Simulation summary

At the mBEEF level, the (001) face of Pt₂Ta in Pnma, no. 62 (d_slab = 12.8 Å) (remark: doubtful: it includes the strain energy of another functional's geometry) shows a surface energy γ of 2.1 J m⁻².
According to DFT (r2SCAN), the (010) face of Ni₄Pt₃Fe in Immm, no. 71 (d_slab = 9.4 Å) has a net magnetization of 1.0 μ_B/atom.
According to hybrid DFT (HSE06), the (110) face of Zn₅Hf₄Ca in P4/mmm, no. 123 (d_slab = 9.4 Å) has a theoretical E_gap of 0.0 eV.
According to r2SCAN0, a substitutional Sc impurity at the Cd site in stannite CdCu₂GeTe₄ (1 of 4 replaced) (remark: doubtful: the moment doesn't fit the electron count, so bands are partly filled on this k-mesh) has a theoretical max. energy gap near EF of 0.283 eV, a theoretical occupied-unoccupied gap of 0.000 eV, a M_tot per cell of 0.750 Bohr magnetons and a max. atomic spin moment ms of 0.202 Bohr magnetons.
At the TASK level, CaSrGe in F4̄3m, no. 216 shows a CBM effective mass of 0.51 m₀.
According to hybrid DFT (HSE06), a substitutional Ge impurity at the Mg site in trirutile-type Ta₂MgO₆ (1 of 4 replaced) has a theoretical max. energy gap near EF of 2.063 eV and a theoretical occupied-unoccupied gap of 2.063 eV. Measurements on Ta2MgO6 (P42/mnm) find an optical gap of 4.28 eV (at an unstated temperature, from the absorption edge in transmission, on a single crystal).
According to PBEsol+DMFT, MoPt2 in Immm has a max. long-lived d moment (PM state) of 0.134 Bohr magnetons, a largest instantaneous d-shell moment m_inst of 1.786 Bohr magnetons and a m*/m_band of 1.077.
According to hybrid DFT (HSE06), NdH2O2Cl in P21/m has a max. atomic spin moment ms of 2.825 Bohr magnetons.
At the optB88-vdW level, the (100) face of Al₅Pd₂Zr in I4/mmm, no. 139 (d_slab = 8.2 Å) shows a DOS near EF (about ±0.2 eV) of 0.446 states/eV per atom.
At the r2SCAN+D3(BJ)-ATM+SOC level, the (110) face of BiSrBS₄ in C2/m, no. 12 (d_slab = 11.2 Å) shows an ionisation energy of 5.7 eV.
According to rVV10, a two-dimensional crystal of ZrHf₂S₃Se₃ in P31m, no. 157 (2 ML) has a hole conductivity effective mass (directional harmonic mean) of 0.217 m₀.
According to DFT (LDA), a slab model of the (110) surface of In₂Y₃La (~9 Å thick ({10-10} of the parent hexagonal lattice), outermost In replaced by Pb) has a theoretical E_gap of 0.0 eV.
According to DFT (r2SCAN), FeB-type HfSi has a DOS near EF (about ±0.4 eV) of 0.254 states/eV per atom.
According to MACE-MPA-0 (machine-learned potential), a neutral Sn interstitial in Zn2SnSe4 in P-42m (28-atom cell, from the pure elements) has a formation energy of 1.5 eV.
According to r2SCAN+rVV10, the (101) face of Al₃Ni₂Rh in P4/mmm, no. 123 (d_slab = 13.8 Å) has a surface energy γ of 2.6 J m⁻².
At the hybrid DFT (HSE06) level, the (010) face of SrCF in C2/m, no. 12 (d_slab = 10.2 Å) shows an ionisation energy of 5.3 eV.
According to PBEsol+DMFT, FeOBr in P2/c, no. 13 has a max. long-lived d moment (PM state) of 4.733 Bohr magnetons and a largest instantaneous d-shell moment m_inst of 4.757 Bohr magnetons.
According to hybrid DFT (HSE06), the (100) surface of Mg5In2Ga in I4/mmm (8.9 Å film) has a work function φ of 3.9 eV.
At the AM05 level, a substitutional Ni impurity at the vanadium site in high-pressure δ-V₂O₅ (1 of 8 replaced) shows a M_tot per cell of 1 Bohr magnetons and a max. atomic spin moment ms of 0.798 Bohr magnetons.
At the EAM (force field) level, the (010) surface of TaW in P-1 (10.5 Å film) shows a surface energy γ of 2.7 J m⁻².
According to DFT (LDA), a substitutional Ag impurity at the Sr site in ordered Sr₀.₇₅Ca₀.₂₅Se in Pm3̄m, no. 221 (1 of 12 replaced) has a M_tot per cell of 0.993 Bohr magnetons and a max. atomic spin moment ms of 0.163 Bohr magnetons.
According to HISS, the (110) face of Al₄PtIr₃ in P4/mmm, no. 123 (d_slab = 6.2 Å) has a theoretical E_gap of 0.0 eV.
At the r2SCAN+rVV10 level, the (101) surface of Ti2TaCo3 in P4/mmm (11.0 Å film) shows a net magnetization of 0.5 μ_B/atom.
At the PBEsol+D3 level, the (110) surface of Ba2AuSb in Fm-3m (14.3 Å film) (remark: doubtful: it includes the strain energy of another functional's geometry) shows a surface energy γ of 0.7 J m⁻².